* α-quartz SiO₂, at 3 GPa: DFT-PBEsol C33 121.9 GPa, C44 54.90 GPa, Poisson's ratio from the Hill-averaged bulk and shear moduli 0.172, longitudinal sound speed in the polycrystalline material 5.955 km s⁻¹, transverse sound velocity vt of the polycrystalline aggregate 3.748 km s⁻¹, θD^el 537.6 K; vs lab value: SiO2 (P3121) at ambient pressure: transverse speed of sound 4.09 km/s (295 K, Voigt-Reuss-Hill average of measured elastic constants); SiO2 (alpha quartz, P3121) at ambient pressure: C44 57.94 GPa (single crystal); SiO2 (quartz, P3121) at ambient pressure: C33 105.8 GPa, Poisson's ratio 0.08 (isotropic mean value for mineral), longitudinal speed of sound 5900 m/s, Debye temperature 560 K (single crystal, low-temperature limit)
* rutile VO₂ (P4₂/mnm), at 2.5 GPa: DFT (r2SCAN) total magnetic moment per atom 0.3 Bohr magnetons per atom
* Al1 Pt4 Ti1 (Cmmm), +2% biaxial strain in the (001) plane: WC average DOS within approximately ±0.2 eV of the Fermi level 0.427 states/eV per atom
* Ga2 Pd1 Pt1 Ti2 (P6̄m2): WC calculated E_gap 0.0 eV
* Li2 Na2 O4 Zr1 (C2/m): WC calculated smallest valence-to-conduction band gap at the same k-point 3.604 eV
* Br2 Cl4 Cs2 Pb1 (I4/mmm): DFT-PBEsol (remark: doubtful) static dielectric constant κ 7
* cubic BP, -2.4% uniaxial strain along [001]: hybrid DFT (HSE06) calculated smallest valence-to-conduction band gap at the same k-point 4.069 eV; vs lab value: BP (F-43m): smallest direct gap 4.25 eV (film, photo- and electroreflectance)
* Al1 B1 Ta1 Ti2 (P4/mmm): hybrid DFT (HSE06) average DOS within approximately ±0.2 eV of the Fermi level 0.426 states/eV per atom, Hill shear modulus 110.2 GPa, polycrystalline Young's modulus (Hill) 270.0 GPa, C11 351.2 GPa, C12 49.98 GPa, C13 67.66 GPa
* Br2 Cs1 F1 Sn1 (P2₁/m): WC heat of formation -1.7 eV atom⁻¹
* Si3 Sr1 Zn1 (I4mm): DFT-PBEsol electron-phonon resistivity at 300 K 16 μΩ·cm
* Pt1 S1 Se1 (P2/m): optB88-vdW (remark: doubtful: it includes the strain energy of another functional's geometry) heat of formation -0.4 eV atom⁻¹
* Ag2 Mg1 S4 Si1 (I4̄2m), at 1 GPa: DFT (r2SCAN) volume strain εV -1.501 %